DFT results

hexagonal ZnS (on the r2SCAN structure) was studied in B3LYP, where its calculated smallest direct band-gap energy E<sub>g</sub>,dir equals 3.71 eV. When ZnS (P63mc) is measured, the band gap is 3.91 eV (2H, 2 K, gap at Gamma).
Within r2SCAN0, PdCs<sub>2</sub>Se<sub>8</sub> (space group I4<sub>1</sub>/acd, No. 142) (on the r2SCAN+rVV10 structure) is found to have a calculated smallest direct band-gap energy E<sub>g</sub>,dir of 2.88 eV.
alpha-Cr<sub>2</sub>O<sub>3</sub> was studied in r2SCANh, where its calculated smallest direct band-gap energy E<sub>g</sub>,dir equals 4.05 eV. Measurements on Cr2O3 (corundum, R-3c) find a smallest direct gap of 3.2 eV (film, 300 K, UV-Vis-IR absorption).
Within optB88-vdW, monoclinic Sm<sub>2</sub>O<sub>3</sub> (remark: 4f levels left out) is found to have a calculated smallest direct band-gap energy E<sub>g</sub>,dir of 3.93 eV. Experiment gives Sm2O3 (B-form, C2/m) an optical gap of 5.04 eV (film, 298 K, UV absorption edge).
MgBr2 (space group P-3m1) was studied in HSEsol, where its calculated smallest direct band-gap energy E<sub>g</sub>,dir equals 5.71 eV. In the lab, it shows a band gap of 8.2 eV.
Ba<sub>2</sub>B<sub>6</sub>O<sub>13</sub>H<sub>4</sub> (space group P2<sub>1</sub>, No. 4) (on the r2SCAN structure) was studied in G0W0@HSE06, where its calculated smallest direct band-gap energy E<sub>g</sub>,dir equals 9.12 eV.
Within G0W0@HSE06, tetragonal TlSe (space group I4/mcm) (on the r2SCAN+rVV10 structure) is found to have a calculated smallest direct band-gap energy E<sub>g</sub>,dir of 1.44 eV. In experiments on it, the smallest direct gap is 1.05 eV (along c, polarised optical measurement).
Rb4Ge(P2S6)2 (space group C2/c) (on the r2SCAN+rVV10 structure) was studied in DD-RSH-CAM with spin-orbit coupling, where its calculated smallest direct band-gap energy E<sub>g</sub>,dir equals 4.32 eV.
Within G0W0@r2SCAN, CdSr<sub>2</sub>Ge<sub>2</sub>OS<sub>6</sub> (space group P-42<sub>1</sub>m, No. 113) (on the r2SCAN structure) is found to have a calculated smallest direct band-gap energy E<sub>g</sub>,dir of 4.43 eV. Measurements on it find a band gap of 2.95 eV (tetragonal).
AuTeI (space group P2<sub>1</sub>/c, No. 14) (on the r2SCAN+rVV10 structure) was studied in r2SCAN0, where its calculated smallest direct band-gap energy E<sub>g</sub>,dir equals 2.14 eV. In experiments on it, the optical gap is 0.9 eV (approximate value, spectral reflectance).
B1 CaO (on the r2SCAN structure) was studied in an optimally tuned hybrid, where its calculated smallest direct band-gap energy E<sub>g</sub>,dir equals 6.80 eV. When CaO (Fm-3m) is measured, the smallest direct gap is 6.88 eV (NaCl type, single crystal, 2 K, direct gap at X point).
Within AM05, NaB<sub>3</sub>O<sub>5</sub> (space group P2<sub>1</sub>/c, No. 14) is found to have a calculated smallest direct band-gap energy E<sub>g</sub>,dir of 5.42 eV.
MgSrF<sub>4</sub> (space group P2<sub>1</sub>, No. 4) was studied in BLYP, where its calculated smallest direct band-gap energy E<sub>g</sub>,dir equals 6.68 eV.
InYBa<sub>2</sub>Te<sub>5</sub> (space group Cmc2<sub>1</sub>, No. 36) (on the r2SCAN+rVV10 structure) was studied in G0W0@r2SCAN, plus r2SCAN's shift by spin-orbit coupling, where its calculated smallest direct band-gap energy E<sub>g</sub>,dir equals 1.57 eV. In experiments on InYBa2Te5 (Cmc21), the band gap is 1.36 eV (powder, diffuse reflectance).
omeiite (OsAs<sub>2</sub>) was studied in r2SCAN0, where its calculated smallest direct band-gap energy E<sub>g</sub>,dir equals 2.44 eV.
Within revPBE, rock-salt AgCl is found to have a calculated smallest direct band-gap energy E<sub>g</sub>,dir of 2.86 eV. Experiment gives AgCl (Fm-3m) a smallest direct gap of 5.15 eV.
Os<sub>2</sub>Si<sub>3</sub> (space group Pbcn, No. 60) was studied in PBE0, where its calculated smallest direct band-gap energy E<sub>g</sub>,dir equals 2.13 eV. In the lab, it shows a band gap of 2.3 eV (orthorhombic).
NiCr2O4 (space group Fd-3m) was studied in r2SCANh, where its calculated smallest direct band-gap energy E<sub>g</sub>,dir equals 2.88 eV. Measurements on it find an optical gap of 1.8 eV (spinel, ceramic, 298 K, UV-Vis absorption).
TlSe-type InTlSe<sub>2</sub> was studied in vdW-DF-cx, where its calculated smallest direct band-gap energy E<sub>g</sub>,dir equals 0.49 eV. In the lab, it shows a smallest direct gap of 1.36 eV (TlSe type, single crystal, forbidden direct transition fit, optical absorption).
TiBr<sub>2</sub> (space group P-3m1, No. 164) was studied in revPBE, where its calculated smallest direct band-gap energy E<sub>g</sub>,dir equals 0.16 eV.
Within G0W0@r2SCAN, plus r2SCAN's shift by spin-orbit coupling, SrHI<sub>3</sub>O<sub>9</sub> (space group P2<sub>1</sub>/c, No. 14) (on the r2SCAN structure) is found to have a calculated smallest direct band-gap energy E<sub>g</sub>,dir of 5.30 eV.
In<sub>2</sub>BaO<sub>4</sub> (space group P2<sub>1</sub>/c, No. 14) (on the r2SCAN structure) was studied in G0W0@HSE06, where its calculated smallest direct band-gap energy E<sub>g</sub>,dir equals 3.49 eV. When it is measured, the band gap is 2.8 eV (monoclinic, powder, diffuse reflectance).
jadarite (LiNaHSiB<sub>3</sub>O<sub>8</sub>) was studied in LAK, where its calculated smallest direct band-gap energy E<sub>g</sub>,dir equals 5.86 eV.
olivine-type Al<sub>2</sub>BeO<sub>4</sub> (on the r2SCAN structure) was studied in r2SCAN0, where its calculated smallest direct band-gap energy E<sub>g</sub>,dir equals 9.67 eV. Experiment gives it a band gap of 9.0 eV (chrysoberyl, single crystal).